## GeSi2 in C2/c, (001) surface, 6.5 Å film, hydrogen-capped
AM05 results
remark: doubtful: it includes the strain energy of another functional's geometry
surface energy relative to the bulk and H2 molecules: 0.108 J/m²

## cubic SrF2 in Fm-3m, (111) surface, 13.5 Å film
rSCAN results
ionization potential: 8.2 eV
lab value: SrF2 (Fm-3m): ionisation energy 10.96 eV (printed as work function, counted from valence band top)

## NiAs-type PdSb(11-20) surface, film thickness 4.1 Å
DFT-LDA results
work function: 4.4 eV

## TaVN2 in P-6
DFT (PBE) results
remark: doubtful: it includes the strain energy of another functional's geometry
formation energy: -1.1 eV per atom

## SnGe2Si7 in P1
r2SCAN meta-GGA results
mean electron effective mass: 0.26 electron masses

## NaAgClBr in R3m
HSE06@PBE results
computed widest gap near the Fermi level: 3.610 eV
computed gap between filled and empty levels: 3.610 eV

## zinc tin phosphide (ZnSnP2) in P-4m2, Si substitutional on P, 1 out of 16
DFT (PBE) results
remark: doubtful
substitution energy: 1.4 eV

## Rh in Fm-3m, (111) surface, 15.3 Å film
DFT (PBEsol) results
work function: 5.3 eV
lab value: work function 5.6 eV ((111) face)